Calculated properties

HSE06 run on K2MgTa2O7 (R-3m) finished: mean atomic volume = 20 Å³ per atom
r2SCAN+rVV10 run on YBr3(ClO2)2 (P2/c) finished: mean atomic volume = 21 Å³ per atom
r2SCAN+rVV10 run on Bi4PbHg3Li2 (P4/mmm) finished: mean atomic volume = 26 Å³ per atom
r2SCAN+rVV10 run on TlBiI4O12 (Cc) finished: mean atomic volume = 16 Å³ per atom
r2SCAN run on Ba4Sb2O (I4mm) finished: mean atomic volume = 37 Å³ per atom [experimental value: Ba4Sb2O (I4/mmm): volume 33.55 Å³/atom (diffraction)]
r2SCAN run on SrCdSe4C4N4 (P-1) finished: mean atomic volume = 22 Å³ per atom
r2SCAN run on Rb3YF6 (R-3) finished: mean atomic volume = 21 Å³ per atom [experimental value: Rb3YF6 (I4/mmm): volume 20.16 Å³/atom (diffraction)]
r2SCAN+rVV10 run on CsSb (I4/mmm) finished: mean atomic volume = 42 Å³ per atom [experimental value: CsSb (P212121): volume 46.16 Å³/atom (diffraction)]
r2SCAN+rVV10 run on BeCO3·H2O (P1) finished: mean atomic volume = 8 Å³ per atom
LDA run on Ta3CsTe3 (P21/m) finished: mean atomic volume = 29 Å³ per atom
r2SCAN+rVV10 run on ArZrCl3 (P63/mmc), no spin finished: mean atomic volume = 28 Å³ per atom
r2SCAN+rVV10 run on MgRbAs (P4/nmm) finished: mean atomic volume = 28 Å³ per atom
r2SCAN run on LaPbSbTe4 (P2/m) finished: mean atomic volume = 37 Å³ per atom
r2SCAN+rVV10 run on LaPtAlSi (Cmcm) finished: mean atomic volume = 20 Å³ per atom
r2SCAN run on Ir2MgB2 (P4/nmm) finished: mean atomic volume = 12 Å³ per atom
r2SCAN run on CaGe3Sb3Te (P4/mmm) finished: mean atomic volume = 27 Å³ per atom